Computed values

[DFT-r2SCAN] TiAs2O7 in C2: magnetic moment = 0.00 μB/atom
[DFT-PBE] BaTh2Au2Si4 in P-6m2: magnetic moment = 0.00 μB/atom
[DFT-r2SCAN] ZrF4 in P21/c: density = 4.62 g/cm³, energy above competing phases = -1166 meV/atom, cohesive energy = 5.89 eV/atom [experiment: ZrF4 (C2/c): density 4.5 g/cm³, cohesive energy 5.85 eV per atom (heats of formation)]
[DFT-r2SCAN] (11-20)-oriented Ba2Rh9B6 surface in P6/mmm: surface energy = 1.56 J/m2
[DFT-r2SCAN] Be2ThN2 in P-3m1, (10-10) surface: surface energy = 1.49 J/m2
[DFT-r2SCAN] TmPdIn in P-62m: density = 10.27 g/cm³, energy above competing phases = -32 meV/atom, states at Fermi level = 0.75 per eV per atom
[DFT-r2SCAN] Na2Si3O7 in C2/c, neutral Si vacancy: change of the net moment by a vacancy = 0.00 μB
[r²SCAN+rVV10] Pd3BiH in Pm-3m: volume = 14.2 Å³/atom
[DFT-r2SCAN] Li6CaB8O16 in P2: energy above competing phases = 52 meV/atom
[r²SCAN+rVV10] Rb2AgCl3 in Pnma: formation energy = -1.75 eV/atom
[VASP (RPBE)] Pd(111) covered with a layer of Pd3Au: lowest exchange energy with the second layer = 0.37 eV, height of OH above the scaling line = 0.20 eV, overpotential of oxygen reduction = 0.706 V, overpotential of hydrogen evolution = 0.27 V
[DFT-r2SCAN] (011)-oriented AcThB2C2 surface in P-1: work function = 2.35 eV
[DFT-r2SCAN] In(OH)3 in Cc: energy above competing phases = 20 meV/atom
[DFT-r2SCAN] CaRuIrSi2 in I-4m2: volume = 16.8 Å³/atom
[RPBE] ScCoSn in Pnma, (101) surface: adsorption energy of H by RPBE = -0.80 eV, adsorption energy of O by RPBE = -1.92 eV, adsorption energy of H less that of O by RPBE = 1.12 eV
[band alignment in G0W0 (on r²SCAN's bands)] (0001)-oriented delafossite AgRhO2 surface: ionisation energy by G0W0 = 6.82 eV, electron affinity by G0W0 at the most stable face = 5.35 eV
[DFT-HSE06] threefold-coordinated oxygen vacancy adjacent to Ti and Nb in ZrO2 at Δμ(O) = −4 eV: depth of the first electron = 2.41 eV, relaxation energy of the first electron = 0.914 eV, optical depth of the first electron = 3.33 eV, correlation energy U = 0.391 eV, binding energy = 0.105 eV
[DFT-r2SCAN] YZrSi2 in Pmmn: volume = 19.6 Å³/atom
[DFT-r2SCAN] RuRh5AsP2 in Imm2: formation energy = -0.65 eV/atom
[r²SCAN+rVV10] Rb3Cu3Sb2 in R-3m: volume = 30.2 Å³/atom
[a hybrid's calculation of manganese's light (HSE06 ΔSCF on r²SCAN+U's structure, scaled to measurement)] defect chalcopyrite CdAl2Se4, ion: Mn2+: energy of Mn²⁺'s emission = 2.15 eV
[DFT-HSE06] AgGaSnS4 in I-4: computed least direct gap = 2.59 eV
[DFT-HSE06] KErTe2 in R-3m (remark: 4f levels left out): computed band gap = 1.95 eV
[DFT-r2SCAN] LaCuAs2 in I4/mmm: volume = 20.8 Å³/atom
[DFT-PBE] (0001)-oriented Y2Hf4W9Re3 surface in P-3m1: work function = 2.66 eV
[VASP (PBEsol with hybrid band edges)] crystal of SnS with sodium doping of 10^18.35 per cm³, thermally annealed at 250 °C following 250 °C growth at anion share 1 under hydrogen at 10^−2 bar (remark: hydrogen from H2 or its compound with the anion, whichever gives it the lower chemical potential; in holes, at the solubility limit): log10 of the doping limit per cm³ = 19.51
[DFT-r2SCAN] Ta2N3F in C2/m: density = 8.46 g/cm³, cohesive energy = 6.88 eV/atom
[r²SCAN+rVV10] Sn2GeTe2Se in P3m1: density = 6.19 g/cm³, energy above competing phases = 39 meV/atom, cohesive energy = 3.36 eV/atom
[DFT-r2SCAN] Pt2SnSb in P-6m2: density = 12.74 g/cm³, energy above competing phases = -1 meV/atom, cohesive energy = 4.82 eV/atom, states at Fermi level = 0.36 per eV per atom
[r²SCAN+rVV10] CrZrO5 in P4/n: volume = 13.4 Å³/atom
[r²SCAN+rVV10] CaMg2Cl6 in R-3: magnetic moment = 0.00 μB/atom
[r²SCAN+rVV10] Ni2ZrTe4 in P-3m1: volume = 22.0 Å³/atom